DFT results

the Sr-Ag-La-In compound SrAgLaIn [P4mm] (constrained to the SrMgLaIn lattice) was studied in DFT-PBEsol, where its D(E) averaged from about 0.2 eV below to about 0.2 eV above EF equals 0.831 states/eV per atom, its Drude ħω_p (rms average over x, y and z) equals 2.970 eV, its basal-plane Drude plasma energy ħω_p equals 3.336 eV, its ħω_p,c equals 2.052 eV, its product of resistivity and electron mean free path, averaged over directions equals 19.18 10⁻¹⁶ Ω m² and its product of resistivity and electron mean free path in the ab plane equals 15.26 10⁻¹⁶ Ω m².
Mg2YSi2 [P4/mmm] (+1.6% biaxial strain in the (001) plane, other dimensions held) was studied in DFT-PBEsol, where its D(E) averaged from about 0.2 eV below to about 0.2 eV above EF equals 0.353 states/eV per atom, its E(ε) − E(0) equals 5.343 meV atom⁻¹ and its average in-plane stress (tensile positive) equals 2.602 GPa.
the Rh-Pt compound Rh7Pt [Fm-3m] was studied in DFT-r2SCAN, where its D(E) averaged from about 0.2 eV below to about 0.2 eV above EF equals 1.400 states/eV per atom.
anti-NiAs-type NbN (under 5 GPa) was studied in DFT-r2SCAN, where its D(E) averaged from about 0.2 eV below to about 0.2 eV above EF equals 0.176 states/eV per atom, its average electron speed at the Fermi level equals 4.683 10⁵ m/s, its Voigt–Reuss–Hill shear modulus equals 222.7 GPa, its E_Hill equals 552.7 GPa, its C11 equals 650.0 GPa and its C12 equals 239.7 GPa. As measured, NbN (hexagonal epsilon-NbN, P63/mmc) at ambient pressure has a shear modulus of 200.5 GPa (ceramic, 300 K, ultrasonic interferometry). As measured, NbN (hexagonal) at ambient pressure has a Young's modulus of 480 GPa.
scandium bismuth antimonide (Sc4BiSb3) [Cmmm] was studied in r2SCAN+SOC, where its D(E) averaged from about 0.2 eV below to about 0.2 eV above EF equals 0.157 states/eV per atom.
Sn2Si7C [R3m] (-1.5% biaxial strain in the (0001) plane) was studied in DFT-PBEsol, where its D(E) averaged from about 0.2 eV below to about 0.2 eV above EF equals 0.121 states/eV per atom, its E(ε) − E(0) equals 4.690 meV atom⁻¹ and its average in-plane stress (tensile positive) equals -2.617 GPa.
the Sr-Cu-In compound SrCu2In2 [I4/mmm] was studied in r2SCAN+SOC, where its D(E) averaged from about 0.2 eV below to about 0.2 eV above EF equals 0.460 states/eV per atom.
Within DFT-PBEsol, Ba3Ca [Cmmm] is found to have a D(E) averaged from about 0.2 eV below to about 0.2 eV above EF of 1.229 states/eV per atom, a Drude ħω_p (rms average over x, y and z) of 2.314 eV and a product of resistivity and electron mean free path, averaged over directions of 30.31 10⁻¹⁶ Ω m².
IrPt3 [Pm-3m] was studied in AM05, where its D(E) averaged from about 0.2 eV below to about 0.2 eV above EF equals 1.481 states/eV per atom.
Within DFT-HSE06, the Mg-Co-Ga compound Mg3Co2Ga [P4/mmm] (remark: doubtful: it relaxed to a cell whose proportions differ from the given one's by over 8%) is found to have a D(E) averaged from about 0.2 eV below to about 0.2 eV above EF of 0.313 states/eV per atom, a degree of spin polarisation around EF of -3.02 %, a Voigt–Reuss–Hill shear modulus of 34.59 GPa, an E_Hill of 86.74 GPa, a C11 of 82.38 GPa and a C12 of 40.79 GPa.
the Y-Zn-Al compound YZn3Al2 [P6/mmm] was studied in optB88-vdW, where its D(E) averaged from about 0.2 eV below to about 0.2 eV above EF equals 0.534 states/eV per atom.
Within DFT-HSE06, Lu2ZrInO [P4/mmm] (on the lattice of Y2ZrInO) is found to have a D(E) averaged from about 0.2 eV below to about 0.2 eV above EF of 0.636 states/eV per atom.
Within DFT-r2SCAN, the Ru-Cu-Ga compound RuCuGa2 [Fm-3m] is found to have a D(E) averaged from about 0.2 eV below to about 0.2 eV above EF of 0.443 states/eV per atom and an average electron speed at the Fermi level of 6.686 10⁵ m/s.
the Pd-Al compound Pd8Al [I4/mmm] was studied in optB88-vdW, where its D(E) averaged from about 0.2 eV below to about 0.2 eV above EF equals 1.083 states/eV per atom.
AlB3P2As2 [P3m1] was studied in revTPSS, where its D(E) averaged from about 0.2 eV below to about 0.2 eV above EF equals 0.151 states/eV per atom.
the Ca-Cu-In compound CaCu4In [F-43m] (uniaxial strain ε = -0.75% along [001]) was studied in WC, where its D(E) averaged from about 0.2 eV below to about 0.2 eV above EF equals 0.483 states/eV per atom.
Within LDA (VWN), Sc3RuGaAl2Ge2 [Amm2] is found to have a D(E) averaged from about 0.2 eV below to about 0.2 eV above EF of 0.289 states/eV per atom.
hafnium molybdenum boride (HfMoB4) [Immm] was studied in optB86b-vdW, where its D(E) averaged from about 0.2 eV below to about 0.2 eV above EF equals 0.268 states/eV per atom.
Within DFT (LDA), the Ti-Ni compound TiNi [Pmma] (constrained to the TiPd lattice) is found to have a D(E) averaged from about 0.2 eV below to about 0.2 eV above EF of 1.248 states/eV per atom and an average electron speed at the Fermi level of 2.478 10⁵ m/s.
CdSiN2 [I-4m2] (constrained to the CdCN2 lattice) was studied in TM, where its D(E) averaged from about 0.2 eV below to about 0.2 eV above EF equals 0.086 states/eV per atom.
Within DFT-PBEsol, NbCu2Al [P63/mmc] is found to have a D(E) averaged from about 0.2 eV below to about 0.2 eV above EF of 0.315 states/eV per atom, a Voigt–Reuss–Hill shear modulus of 78.04 GPa, an E_Hill of 202.4 GPa, a C11 of 266.3 GPa, a C12 of 133.1 GPa and a C13 of 97.66 GPa.
Within HISS, the Mg-Gd-Cu compound MgGdCu2 [Fm-3m] is found to have a D(E) averaged from about 0.2 eV below to about 0.2 eV above EF of 0.401 states/eV per atom, a degree of spin polarisation around EF of -8.23 %, a Voigt–Reuss–Hill shear modulus of 26.64 GPa, an E_Hill of 70.37 GPa, a C11 of 103.8 GPa and a C12 of 46.18 GPa.
Au2AgZn [P4mm] was studied in DFT-PBEsol, where its D(E) averaged from about 0.2 eV below to about 0.2 eV above EF equals 0.265 states/eV per atom, its average electron speed at the Fermi level equals 11.47 10⁵ m/s, its C11 equals 151.4 GPa, its C12 equals 133.0 GPa, its C13 equals 143.1 GPa and its C33 equals 139.3 GPa.
Within DFT-r2SCAN, TaZr2CN2 [I4mm] is found to have a D(E) averaged from about 0.2 eV below to about 0.2 eV above EF of 0.280 states/eV per atom, a Drude ħω_p (rms average over x, y and z) of 6.652 eV, a basal-plane Drude plasma energy ħω_p of 7.728 eV, a ħω_p,c of 3.648 eV, a product of resistivity and electron mean free path, averaged over directions of 9.620 10⁻¹⁶ Ω m² and a product of resistivity and electron mean free path in the ab plane of 7.388 10⁻¹⁶ Ω m².
CaScSeS [R3m] was studied in TM, where its D(E) averaged from about 0.2 eV below to about 0.2 eV above EF equals 0.439 states/eV per atom and its average electron speed at the Fermi level equals 4.851 10⁵ m/s.
Within LAK, ordered PbGe0.4Si0.6 [R3m] is found to have a D(E) averaged from about 0.2 eV below to about 0.2 eV above EF of 0.421 states/eV per atom.
the Mn-Pd-Pb compound MnPd2Pb [Fm-3m] was studied in DFT-HSE06, where its D(E) averaged from about 0.2 eV below to about 0.2 eV above EF equals 0.333 states/eV per atom, its degree of spin polarisation around EF equals -0.91 %, its Voigt–Reuss–Hill shear modulus equals 30.51 GPa, its E_Hill equals 83.84 GPa, its C11 equals 128.5 GPa and its C12 equals 101.8 GPa.
Within DFT-PBEsol, molybdenum iron silicide (MoFe3Si2) [P4/mmm] (uniaxial strain ε = +1.6% along [001]) is found to have a D(E) averaged from about 0.2 eV below to about 0.2 eV above EF of 0.620 states/eV per atom, an E(ε) − E(0) of 2.872 meV atom⁻¹ and a uniaxial stress (tension positive) of 4.575 GPa.
niobium phosphide (NbP) [Pnma] was studied in DFT-PBEsol, where its D(E) averaged from about 0.2 eV below to about 0.2 eV above EF equals 0.387 states/eV per atom.
Hf2SnAs3 [P-4m2] was studied in BEEF-vdW, where its D(E) averaged from about 0.2 eV below to about 0.2 eV above EF equals 0.339 states/eV per atom.
Ge4SiC3 [P3m1] was studied in DFT-PBEsol, where its D(E) averaged from about 0.2 eV below to about 0.2 eV above EF equals 0.167 states/eV per atom.
scandium manganese silicide (ScMn2Si2) [I4/mmm] (constrained to the DyMn2Si2 lattice) was studied in WC, where its D(E) averaged from about 0.2 eV below to about 0.2 eV above EF equals 0.591 states/eV per atom, its degree of spin polarisation around EF equals -14.66 % and its maximum atom-resolved spin moment equals 1.827 Bohr magnetons.